Task: estimate the PBE result for In2BSb3 (Imm2) (+2.4% uniaxial strain along [001], other dimensions held).
Answer: density of electronic states g(E) within roughly 0.2 eV on either side of the Fermi level 0.072 states/eV per atom

Q: What does LDA give for O2SnZn (Pm) (external pressure of 4 GPa)?
A: The atomic volume is 13.5 Å3/atom.

Q: What does r2SCAN give for N4NbTi2Zr (P2/m) (remark: doubtful: it includes the strain energy of another functional's geometry)?
A: The E_f is -1.71 eV/atom.

Q: What does PBEsol give for C6Si5Sn (P3m1)?
A: The atomic volume is 11.2 Å3/atom.

Task: estimate the PBE result for perovskite F3MnTl (+0.75% uniaxial deformation along [001]) (remark: doubtful).
Answer: hole effective mass (harmonic mean over directions) 3.382 mₑ

Q: What does HSE06@PBE give for an ultrathin sheet of BiSbSeTe2?
A: The theoretical energy band gap is 0.92 eV.

Task: estimate the PBE+SOC result for an ultrathin sheet of S2Zr.
Answer: EA 5.31 eV

Task: estimate the r2SCAN result for BiAlPAs (R3m).
Answer: E_f -0.15 eV/atom

Q: What does PBEsol give for ordered Sr0.5Ca0.5RuO3 (Amm2) (+0.8% uniaxial deformation along [001])?
A: The atomic volume is 11.5 Å3/atom.

Task: estimate the EAM (force field) result for Mo3TaW3 (Cm) (+0.5% equibiaxial strain in (001)).
Answer: atomic volume 16.2 Å3/atom

Q: What does PBE+D3(BJ) give for AsBrCu2 (P3m1) (+3% strain along [11-20], no Poisson relaxation)?
A: The density of electronic states g(E) within roughly 0.2 eV on either side of the Fermi level is 0.371 states/eV per atom, the mean Fermi speed is 4.856 10⁵ m/s, the E(ε) − E(0) is 3.358 meV atom⁻¹ and the uniaxial stress (+ tensile, − compressive) is 1.640 GPa.

Q: What does PET-OMAD-S (machine-learned potential) give for ordered Si0.5Ge0.5 (P6_3/mmc)?
A: The G_Hill is 27.41 GPa, the polycrystalline Young's modulus (Hill) is 73.94 GPa and the energy difference ΔE with respect to the zincblende phase is 262.5 meV atom⁻¹.

Task: estimate the PBE result for PdSi (Pmmn) (at 8 GPa).
Answer: theoretical energy band gap 0.00 eV
Experiment gives PdSi (B31, Pnma) at ambient pressure a band gap of 0 eV (a metal, no gap).

Task: estimate the PET-OMAD-S (machine-learned potential) result for Cd2S2SeSn (P3m1).
Answer: G_Hill 13.56 GPa, polycrystalline Young's modulus (Hill) 35.19 GPa, C11 73.17 GPa, C12 48.72 GPa, C13 7.65 GPa and C33 31.34 GPa

Q: What does LDA give for GaS2Tl (P-6m2)?
A: The theoretical energy band gap is 0.30 eV.
When GaS2Tl (C2/c) is measured, the band gap is 2.45 eV (direct).

Q: What does PBE give for FeGeSc (P-62m) (+0.5% equibiaxial strain in (10-10))?
A: The density of electronic states g(E) within roughly 0.2 eV on either side of the Fermi level is 1.011 states/eV per atom, the spin polarisation near the Fermi level is -47.81 %, the maximum atom-resolved spin moment is 2.049 μB, the E(ε) − E(0) is 0.313 meV atom⁻¹ and the mean in-plane stress σ∥ (positive = tensile) is 0.784 GPa.
Experiment gives FeGeSc (P-62m) an ordered moment of 0.53 μB (for Fe, at 4 K, by neutron diffraction, on a single crystal).

Task: estimate the PBEsol result for MoRu (Pm-3m) (remark: doubtful: it includes the strain energy of another functional's geometry).
Answer: E_f 0.38 eV/atom

Q: What does PET-MAD-S 1.6+D3(BJ) (machine-learned potential) give for As2S3Y4 (P-6m2)?
A: The C44 is 31.02 GPa, the polycrystalline Poisson's ratio ν (Hill average) is 0.284, the polycrystalline P-wave velocity is 5.193 km s⁻¹, the vt (polycrystal) is 2.852 km s⁻¹ and the θD^el is 322.2 K.

Q: What does PBEsol give for Fe2Co3Pd3 (Fmmm)?
A: The compression modulus is 207 GPa.

Task: estimate the B3LYP result for ordered GeS0.25Se0.75 (Pm).
Answer: theoretical minimum direct band gap 2.031 eV

Task: estimate the HSE06@PBE result for a sheet of WMoSe4 (+3% biaxial strain in its plane).
Answer: theoretical energy band gap 1.83 eV

Task: estimate the PBE result for ordered In0.5Ga0.5P (P3m1) (-1.6% equibiaxial strain in (0001)) (remark: without LO-TO splitting).
Answer: maximum zone-center phonon frequency (no LO-TO splitting) 345 cm-1
When unstrained In0.5Ga0.5P (alloy, F-43m) is measured, the highest zone-centre phonon is 372 cm⁻¹ (infrared transmission).

Q: What does PBEsol give for NbO8Ti2V (Pmmm) (+1% equibiaxial strain in (100))?
A: The atomic volume is 10.7 Å3/atom.

Task: estimate the MACE-MPA-0 (machine-learned potential) result for tetragonal O3W (P4/ncc) (+1.2% equibiaxial strain in (001)) (remark: doubtful).
Answer: atomic volume 14.6 Å3/atom
Measurements on unstrained O3W (P4/ncc) find a volume of 13.74 Å³/atom (diffraction).

Task: estimate the PBE result for Ge6SSe2Te3 (C2) (+0.5% equibiaxial strain in (001)).
Answer: maximum distance from Ge to its first-shell neighbors 3.144 Å and (001) out-of-plane strain -0.349 %

Q: What does SevenNet-l3i5 (machine-learned potential) give for MoFe2Al (Fm-3m) (on the lattice of CrFe2Al)?
A: The polycrystalline P-wave velocity is 6.640 km s⁻¹, the vt (polycrystal) is 2.751 km s⁻¹ and the θD^el is 411.8 K.

Task: estimate the PBEsol result for AlO4Ta (Cmc2_1) (remark: doubtful).
Answer: electron band mass 2.17 mₑ

Q: What does MACE-MPA-0+D3(BJ) (machine-learned potential) give for Ge2N4Si (I-42d) (+1.5% uniaxial deformation along [100])?
A: The atomic volume is 10.9 Å3/atom.

Q: What does r2SCAN give for HgSr (Pm-3m)?
A: The density of electronic states g(E) within roughly 0.2 eV on either side of the Fermi level is 0.644 states/eV per atom and the mean Fermi speed is 6.650 10⁵ m/s.

Q: What does optB86b-vdW give for Na3InF6 (Fm-3m) (at 10 GPa)?
A: The theoretical energy band gap is 5.27 eV.

Task: estimate the PW91 result for CuNi2 (Fm-3m) (external pressure of 20 GPa).
Answer: atomic volume 11.9 Å3/atom

Q: What does PBE give for Li2NbSbSe6 (R-3)?
A: The E_f is -0.50 eV/atom.